Computed values

With HSE06, we obtain for Cu3NbTe4 [P-42m] a theoretical energy gap of 1.20 eV.
Calculations on Be₄BO₄N [Cmc2₁, orthorhombic] with HSE06 yield a theoretical energy gap of 8.53 eV.
Calculations on ZrInAuO₅ [P42₁2, tetragonal] (spin polarisation off) with r2SCAN+rVV10 yield a theoretical energy gap of 1.03 eV.
With r²SCAN, we obtain for Lu2VMnC3 [Cm] a theoretical energy gap of 0.00 eV.
Calculations on orthorhombic perovskite scandium chromite with HSE06 yield a theoretical energy gap of 4.34 eV.
Calculations on In₂ZnSiN₄ [Pna2₁, orthorhombic] with r²SCAN yield a theoretical energy gap of 1.21 eV.
With HSE06, we obtain for Cs₉C₂N₂Cl₇ [P31m, trigonal] a theoretical energy gap of 6.49 eV.
With HSE06, we obtain for tetragonal thallium indium diselenide [I4/mcm, tetragonal] a theoretical energy gap of 1.10 eV. Experiment gives TlInSe2 (I4/mcm) a band gap of 1.22 eV (single crystal, 300 K, indirect).
With r²SCAN, we obtain for Ga₂SrBaSe₅ [Pca2₁, orthorhombic] a theoretical energy gap of 2.26 eV.
Calculations on lacunar spinel GeV₄S₈ with r2SCAN+rVV10 yield a theoretical energy gap of 0.11 eV. Experiment gives it a band gap of 0.3 eV (single crystal, dc resistivity).
With HSE06, we obtain for C-type lutetium pyrosilicate a theoretical energy gap of 6.49 eV. Experimentally, Lu2Si2O7 (C2/m) has an optical gap of 7.15 eV (10 K, exciton peak in synchrotron VUV luminescence excitation).
With HSE06, we obtain for SnAl₂CdAs₄ [I4̄, tetragonal] a theoretical energy gap of 1.21 eV.
Calculations on Ag4TeO5 [P-1] with HSE06 yield a theoretical energy gap of 0.86 eV.
With r²SCAN, we obtain for PtCaBaAs₂ [P6₃mc, hexagonal] a theoretical energy gap of 0.00 eV.
Calculations on B₃N₃I₂ [C2, monoclinic] with HSE06 yield a theoretical energy gap of 1.91 eV.
Calculations on NaNbO3 [C2/c] with DD-r2SCANH with spin-orbit coupling yield a theoretical energy gap of 7.17 eV. Measurements on NaNbO3 (Pbcm) find an optical gap of 3.5 eV (at an unstated temperature, by electron energy-loss spectroscopy, on a polycrystal).
Calculations on anatase-type zirconium dioxide with HSE06 yield a theoretical energy gap of 5.55 eV. In experiments on ZrO2 (phase not stated), the band gap is 5.8 eV (indirect).
Calculations on MgMn2B4 [Immm] with r²SCAN yield a theoretical energy gap of 0.00 eV.
With r2SCAN+U, we obtain for V₂SiO₆ [P2₁/c, monoclinic] a theoretical energy gap of 0.60 eV.
With r²SCAN, we obtain for Zn₂PtPd [P4/mmm, tetragonal] a theoretical energy gap of 0.00 eV.
With r2SCAN+rVV10, we obtain for In₂FeSe₃S [P1, triclinic] a theoretical energy gap of 0.65 eV.
Calculations on Pd₃Mn₂Li [I4₁/amd, tetragonal] with r²SCAN yield a theoretical energy gap of 0.00 eV.
With r²SCAN, we obtain for FeBeSi [Fdd2] a theoretical energy gap of 0.94 eV.
With r2SCAN+rVV10, we obtain for monoclinic arsenic tritelluride a theoretical energy gap of 0.53 eV. Experiment gives it a band gap of 1.0 eV (298 K).
Calculations on Sc₂SrO₂ [P2₁, monoclinic] with r²SCAN yield a theoretical energy gap of 0.00 eV.
With HSE06, we obtain for Si3PCl [Pmn21] a theoretical energy gap of 1.63 eV.
With r2SCAN+rVV10, we obtain for Al₂GeSb₂ [P6₃/mmc, hexagonal] a theoretical energy gap of 0.00 eV.
Calculations on sodium aluminum carbonate hydroxide [Imma, orthorhombic] with r²SCAN yield a theoretical energy gap of 5.81 eV.
With r²SCAN, we obtain for Al₁₀Ge₂O₁₉ [Cmc2₁, orthorhombic] a theoretical energy gap of 3.02 eV.
With r2SCAN+rVV10, we obtain for SnNiTe₃ [P2₁/m, monoclinic] a theoretical energy gap of 0.00 eV.
Calculations on triphylite (LFP) with HSE06 yield a theoretical energy gap of 4.15 eV.
Calculations on CsSb2Cl7 [Pnma] with HSE06 yield a theoretical energy gap of 4.34 eV.